When TiBiSe2 (P-6m2, #187) is calculated with DFT-r2SCAN, the energy of formation is -0.89 eV per atom.
As measured, unstrained ZrSe3 (monoclinic quasi-1D ZrSe3, P21/m) has a highest zone-centre phonon of 300 cm⁻¹ (Raman scattering). We ran r²SCAN+D3(BJ) on ZrSe3 (P21/m) (+3% biaxial strain in the (001) plane) (remark: without LO-TO splitting) and found that its top optical phonon is 307 cm⁻¹.
When WCu4Al3 (P4/mmm, #123) is calculated with DFT-r2SCAN, the density of states within about 0.2 eV of the Fermi level is 0.247 states/eV per atom.
We ran DFT-r2SCAN on SnSi3Ge4 (Pm) (remark: without LO-TO splitting) and found that its top optical phonon is 460 cm⁻¹.